Benchmark for LiN3 (C2/m)

### Density
| source | value | notes |
|---|---|---|
| DFT-r2SCAN | 1.9 g/cm³ | calculated |
| DFT-PBEsol | 1.911 g/cm³ | calculated |
| r2SCAN+rVV10 | 1.95 g/cm³ | calculated |
| r2SCAN+D4 | 1.93 g/cm³ | calculated |
| r2SCANh | 1.91 g/cm³ | calculated |
| experiment | 1.83 g/cm³ | monoclinic |

### Highest zone-center phonon (calculated without LO-TO splitting)
| source | value | notes |
|---|---|---|
| DFT-r2SCAN | 2215 cm⁻¹ | calculated |
| DFT-PBEsol | 2235 cm⁻¹ | calculated |
| r2SCANh | 2243 cm⁻¹ | calculated |
| experiment | 2092 cm⁻¹ | infrared-active asymmetric azide stretch |

### Bulk modulus
| source | value | notes |
|---|---|---|
| DFT (LDA) | 48.8 GPa | calculated |
| HSEsol, Reuss's bound, as under hydrostatic pressure | 33.3 GPa | calculated |
| revPBE+D3, Reuss's bound, as under hydrostatic pressure | 34.6 GPa | calculated |
| r2SCANh, Reuss's bound, as under hydrostatic pressure | 34.9 GPa | calculated |
| PBE+D3, Reuss's bound, as under hydrostatic pressure | 33.6 GPa | calculated |
| optB86b-vdW, Reuss's bound, as under hydrostatic pressure | 33.7 GPa | calculated |
| vdW-DF-cx, Reuss's bound, as under hydrostatic pressure | 29.8 GPa | calculated |
| r2SCAN0, Reuss's bound, as under hydrostatic pressure | 35.7 GPa | calculated |
| optB88-vdW, Reuss's bound, as under hydrostatic pressure | 34.6 GPa | calculated |
| DFT-r2SCAN | 39.5 GPa | calculated |
| PBE0, Reuss's bound, as under hydrostatic pressure | 29.1 GPa | calculated |
| PBE0 | 34.8 GPa | calculated |
| r2SCANh | 39.7 GPa | calculated |
| DFT-HSE06 | 34.6 GPa | calculated |
| experiment | 19.1 GPa | equation of state |

### Formation energy
| source | value | notes |
|---|---|---|
| MS2 | -0.048 eV/atom | calculated |
| r2SCAN+D3 | -0.204 eV/atom | calculated |
| revPBE+D3 | -0.13 eV/atom | calculated |
| r2SCANh | -0.133 eV/atom | calculated |
| PBE0 | -0.042 eV/atom | calculated |
| AM05 | -0.139 eV/atom | calculated |
| DFT (LDA) | -0.507 eV/atom | calculated |
| optB88-vdW | -0.24 eV/atom | calculated |
| DFT-PBEsol | -0.231 eV/atom | calculated |
| DFT-HSE06 | -0.043 eV/atom | calculated |
| DFT-PBE | -0.104 eV/atom | calculated |
| revPBE | 0.013 eV/atom | calculated |
| DFT-r2SCAN | -0.162 eV/atom | calculated |
| vdW-DF3-opt2 | -0.243 eV/atom | calculated |
| experiment | 10.8 kJ/mol, or 0.028 eV/atom | formation enthalpy, 298 K |
| experiment | 11 kJ/mol, or 0.0285 eV/atom | formation enthalpy |